Simulation summary

SevenNet-l3i5 (machine-learned potential) gives NiAg4 intermetallic [Immm, No. 71] a volume per atom of 17 Å³/atom. PBEsol gives MnRh2Cd4 [P4/mmm] a volume per atom of 18 Å³/atom. HSE06 predicts that zinc cadmium selenide (Zn3CdSe4) [Cm, No. 8] has a volume per atom of 25 Å³/atom. r²SCAN+D3(BJ) predicts that C2H6Se6 [P2_1/c, No. 14] (P = 4 GPa) has a volume per atom of 14 Å³/atom. PBEsol predicts that La2Co4InGa3 intermetallic [P-4m2, No. 115] (uniaxial strain ε = +1% along [001]) has a volume per atom of 17 Å³/atom. MACE-MPA-0 (machine-learned potential) predicts that lead zirconium titanium oxide (PbZrTi2O7) [P2_1/m, No. 11] has a volume per atom of 13 Å³/atom. PBEsol gives Ta8Co2AlGa intermetallic [P422, No. 89] (biaxial ε_∥ = -2%, (001) plane) a volume per atom of 16 Å³/atom. optPBE-vdW predicts that Ti7Ni6 intermetallic [R-3m, No. 166] has a volume per atom of 14 Å³/atom. r2SCAN predicts that hafnium silicate [P-4m2, No. 115] has a volume per atom of 10 Å³/atom. As measured, HfSiO4 (I41/amd) has a volume of 10.73 Å³/atom (diffraction). MACE-MPA-0 (machine-learned potential) predicts that A15 Nb3Au (biaxial ε_∥ = -1.5%, (111) plane) has a volume per atom of 18 Å³/atom. Experiment gives unstrained Nb3Au (Pm-3n) a volume of 17.56 Å³/atom (diffraction). r2SCAN gives In2Al3As3Sb2 [Imm2, No. 44] a volume per atom of 28 Å³/atom. r²SCAN+D3(BJ) gives C6H10S2 [P21/c] a volume per atom of 11 Å³/atom. r2SCAN predicts that thallium copper tin telluride (TlCuSnTe3) [P2_1/m, No. 11] has a volume per atom of 31 Å³/atom. r²SCAN+D3(BJ) predicts that C20F14N4 [P-1, No. 2] (P = 3 GPa) has a volume per atom of 11 Å³/atom. HSE12 gives Sr4AuCd3 [Pmm2] a volume per atom of 35 Å³/atom. MS-B86bl gives cobalt palladium nickel silicide (CoPdNi2Si4) [Pm, No. 6] a volume per atom of 12 Å³/atom. PET-OMat-S (machine-learned potential) predicts that Co3Ni intermetallic [P6_3/mmc, No. 194] has a volume per atom of 11 Å³/atom. PET-OMat-S (machine-learned potential) predicts that TiTaNiCu2 intermetallic [P4/nmm, No. 129] (biaxial ε_∥ = -3.6%, (110) plane) has a volume per atom of 13 Å³/atom. SevenNet-l3i5+D3(BJ) (machine-learned potential) predicts that InSeO3F [P-1, No. 2] has a volume per atom of 15 Å³/atom. HSE12+SOC gives Au2CuSn intermetallic [R3m, No. 160] a volume per atom of 19 Å³/atom. r²SCAN+rVV10 gives HgSnSeTe [P6_3mc, No. 186] (P = 3 GPa) a volume per atom of 30 Å³/atom. PBEsol predicts that niobium aluminum nitride (Nb2AlN) [P6_3/mmc, No. 194] (biaxial ε_∥ = +1.2%, (10-10) plane) has a volume per atom of 14 Å³/atom. PBEsol gives Fe3Sn2 intermetallic [R-3m, No. 166] (uniaxial strain ε = +2% along [0001]) a volume per atom of 16 Å³/atom. PBEsol predicts that TaRhCoZn intermetallic [F-43m, No. 216] (biaxial ε_∥ = +3.6%, (110) plane) has a volume per atom of 14 Å³/atom. PBEsol gives Zr3PbC [Cmcm] (-1.6% biaxial strain in the (010) plane) a volume per atom of 19 Å³/atom. rigid-ion Morse (force field) predicts that barium scandium oxide (Ba2Sc2O5) [Pbam, No. 55] has a volume per atom of 16 Å³/atom. PBEsol gives strontium [Im-3m, No. 229] (biaxial ε_∥ = +1.5%, (111) plane) a volume per atom of 53 Å³/atom. As measured, unstrained Sr (Fm-3m) has a volume of 56.32 Å³/atom (diffraction). MACE-MPA-0 (machine-learned potential) predicts that barium manganese tungsten oxide (BaMnWO6) [P312, No. 149] has a volume per atom of 15 Å³/atom. SCAN gives tin lead telluride (Sn3PbTe4) [Pm-3m, No. 221] (P = 6 GPa) a volume per atom of 29 Å³/atom. PET-OMat-S (machine-learned potential) predicts that Mn2Fe2Pd3 intermetallic [Imm2, No. 44] has a volume per atom of 14 Å³/atom. PET-OMAD-S (machine-learned potential) predicts that LaB4C4 [P-6m2, No. 187] has a volume per atom of 13 Å³/atom. MS-B86bl gives niobium ruthenium germanide (NbRuGe) [P-6m2, No. 187] a volume per atom of 15 Å³/atom.